Calculated properties

1. indium monotelluride (InTe) (P-6m2): HSE06@PBE calculated E_gap 0.7 eV [experiment: InTe (tetragonal TlSe-type, I4/mcm): band gap = 0.4 eV (77 K, scanning tunnelling spectroscopy)]
2. galena (lead(II) sulfide) (Fm-3m): HSEsol calculated E_gap 1.0 eV [experiment: band gap = 0.41 eV (cubic, 298 K)]
3. Zn2Mg2Si4P3N5 (P1), -1% [100] uniaxial strain: DFT-HSE06 calculated E_gap 2.6 eV
4. Al2BiLuO6 (P4/mmm): DFT-HSE06 calculated E_gap 3.8 eV
5. sodium tantalum oxide (NaTaO3) (R3c): DFT-HSE06 calculated E_gap 4.2 eV [experiment: NaTaO3 (perovskite): band gap = 4.0 eV (approximate value)]
6. TiGeC2 (P6_3mc), under biaxial strain of +1.6% in the (0001) plane, other dimensions fixed: PBE0 calculated E_gap 2.8 eV
7. 3C-silicon carbide, under biaxial strain of +1% in the (001) plane, other dimensions fixed: HSE06@PBE calculated E_gap 2.2 eV [experiment: unstrained SiC (cubic 3C zincblende, F-43m): band gap = 2.4 eV]
8. MoTaS2Se2 (P-6m2), (0001) plane strained biaxially by +2.4%: r2SCAN+D3(BJ) calculated E_gap 0.0 eV
9. Ga2InScO6 (R3), [1-100]–[11-20] shear strain: +1.5%: DFT-PBE calculated E_gap 2.8 eV
10. AlInN2 (P3m1), at the lattice parameters of ScAlN2: PBE0 calculated E_gap 2.6 eV [experiment: Al0.5In0.5N (alloy, wurtzite, P63mc): optical gap = 2.56 eV (film, sputtered on sapphire, degenerate n-type 10^20-10^21 cm-3, Burstein-Moss shifted)]
11. Ga3PAs2 (P3m1): GW (G0W0@PBE) calculated E_gap 1.6 eV
12. fluorite-type lutetium dihydride, under biaxial strain of +1% in the (111) plane, other dimensions fixed: DFT-PBEsol calculated E_gap 0.0 eV [experiment: unstrained LuH2 (cubic fluorite, Fm-3m): band gap = 0 eV (metallic, no gap)]